Computed values

Task: estimate the HSE06 result for BaAuSF in Cmme.
Answer: calculated band gap 2.35 eV

Task: estimate the HSE06 result for SrCaC2O6 in Pmc21, No. 26.
Answer: calculated band gap 6.79 eV

Q: What does r²SCAN give for Au2HfIn in Fm-3m?
A: The calculated band gap is 0.00 eV.

Task: estimate the HSE06 result for Fe3MgSr4O12 in Im-3m, No. 229.
Answer: calculated band gap 0.00 eV

Experiment gives MnPSe3 (rhombohedral van der Waals layered, R-3) a band gap of 2.27 eV (optical absorption).
Task: estimate the r²SCAN+rVV10 result for MnPSe3 in C2/m, No. 12.
Answer: calculated band gap 1.45 eV

Task: estimate the HSE06 result for C11H9F3N2O3 in P-1, No. 2.
Answer: calculated band gap 3.60 eV

Task: estimate the HSE06 result for AgZrSi2O7 in C2.
Answer: calculated band gap 2.09 eV

Task: estimate the r²SCAN result for Zr2VAu in P4/mmm.
Answer: calculated band gap 0.00 eV

In experiments on Y3Si5ON9 (Pbcm), the band gap is 4.0 eV (powder).
Q: What does HSE06 give for Y3Si5ON9 in Pbcm, No. 57?
A: The calculated band gap is 3.82 eV.

Q: What does r²SCAN+rVV10 give for C3F4 in Pbcn?
A: The calculated band gap is 5.48 eV.

Task: estimate the r²SCAN result for Sn2ZnCdLi4 in P-4m2, No. 115.
Answer: calculated band gap 0.00 eV

Task: estimate the HSE06 result for Cs3Rb2O8 in C2/m, No. 12.
Answer: calculated band gap 0.00 eV

Q: What does HSE06 give for UCuLi2S4 in P2/m, No. 10?
A: The calculated band gap is 0.55 eV.

Q: What does HSE06 give for Cr2Li5O8 in P-1, No. 2?
A: The calculated band gap is 0.26 eV.

Task: estimate the r²SCAN result for Pt7Al3 in C2/m.
Answer: calculated band gap 0.00 eV

Q: What does r²SCAN give for Al2ZnAg in R3m, No. 160?
A: The calculated band gap is 0.00 eV.

Task: estimate the HSE06 result for Ca2NiMnCm2O8 in Cm, No. 8.
Answer: calculated band gap 2.84 eV

Task: estimate the HSE06 result for MnMgF5 in P21/c, No. 14.
Answer: calculated band gap 4.19 eV

Q: What does HSE06 give for NpTlCl5 in C2/c, No. 15?
A: The calculated band gap is 3.09 eV.

Q: What does r²SCAN give for PtPd6Ni in P4/mmm, No. 123?
A: The calculated band gap is 0.00 eV.

Task: estimate the HSE06 result for U3CeK4S8 in R-3m, No. 166.
Answer: calculated band gap 0.38 eV

Task: estimate the HSE06 result for MnZn2SbO6 in P21/m, No. 11.
Answer: calculated band gap 2.29 eV

Q: What does HSE06 give for KCuTiBr6 in C2?
A: The calculated band gap is 1.82 eV.

Measurements on Ag0.5Ga0.5Ge0.5Se2 (alloy, I-42d) find a band gap of 1.85 eV (optical absorption).
Task: estimate the HSE06 result for GaAgGeSe4 in I-4, No. 82.
Answer: calculated band gap 2.22 eV